Calculated properties

Crystal & Symmetry & System & Functional & Remark & Result & lab value \\
\hline
N$_{8}$SnZr$_{5}$ & F$\bar{4}$3m & - & MVS & doubtful & direction-averaged hole mass m$_{h}$ (harmonic mean) 0.693 m0 & - \\
AuCu$_{2}$Ni$_{3}$Sb$_{2}$ & Amm2 & - & MACE-MPA-0 (machine-learned potential) & - & E$_{form}$ 0.0 eV atom⁻¹ & - \\
Br$_{5}$ClGeRb$_{2}$ & I4mm & - & r²SCAN & - & average volume per atom 32 Å³/atom & - \\
Cu$_{3}$NiTe$_{4}$ & P$\bar{4}$3m & lattice parameters set to Cu$_{3}$ZnTe$_{4}$ values & GGA-PBEsol & - & DOS within ~0.2 eV of E$_{F}$ 0.636 states/eV per atom & - \\
Sc4C2SbAs & P-6m2 & - & GGA-PBEsol & - & DOS within ~0.2 eV of E$_{F}$ 0.289 states/eV per atom & - \\
Ag$_{3}$Al$_{5}$IrPt & P4mm & - & WC & - & DOS within ~0.2 eV of E$_{F}$ 0.302 states/eV per atom & - \\
LaSi$_{2}$Zn$_{2}$ & P4/mmm & lattice parameters set to Mg$_{2}$LaSi$_{2}$ values & r²SCAN & - & calculated band-gap energy 0.0 eV & - \\
yttrium oxytelluride & I4/mmm & (110) biaxial strain, ε = +2% & GGA-PBEsol & without LO-TO splitting & top zone-centre optical mode 521 1/cm & - \\
CdO$_{3}$Sr$_{2}$ & C2/c & - & GGA-PBEsol & - & polycrystalline shear wave velocity 2.959 km/s; elastic-constant Debye temperature T$_{D}$ 394.7 K & - \\
moganite (SiO2) & C2/c & - & r²SCAN & - & electron effective mass m* 0.50 m0 & SiO2 (amorphous): electron mass = 0.5 m_e (film, tunnelling effective mass, thermally grown thin oxide, Fowler-Nordheim tunnelling) \\
MgScZr & I4mm & - & MACE-MPA-0 (machine-learned potential) & - & average volume per atom 23 Å³/atom & - \\
Cu$_{2}$RuV & P4/mmm & - & vdW-DF-cx & doubtful: it includes the strain energy of another functional's geometry & E$_{form}$ 0.0 eV atom⁻¹ & - \\
C$_{4}$H$_{20}$B$_{4}$Cl$_{2}$N$_{2}$O$_{6}$ & P$\bar{1}$ & at 3 gigapascals & HSE06+D3(BJ) & - & B$_{0}$ 30 GPa & - \\
Ni2CoSi & F-43m & - & HSE & - & DOS within ~0.2 eV of E$_{F}$ 0.437 states/eV per atom; mean Fermi velocity ⟨v$_{F}$⟩ 3.985 10⁵ m/s; shear modulus (VRH average) 59.07 GPa; VRH-averaged elastic modulus E 164.1 GPa; c$_{11}$ 273.7 GPa; c$_{12}$ 233.4 GPa & - \\
VPO5 & P4/nmm & - & rev-vdW-DF2 & - & average volume per atom 12 Å³/atom & VPO5 (Pnma): volume = 11.87 Å³/atom (diffraction) \\
PtSe$_{3}$TeZr & Pm & +0.75% strain applied along the [001] axis & rev-vdW-DF2 & - & average volume per atom 24 Å³/atom & - \\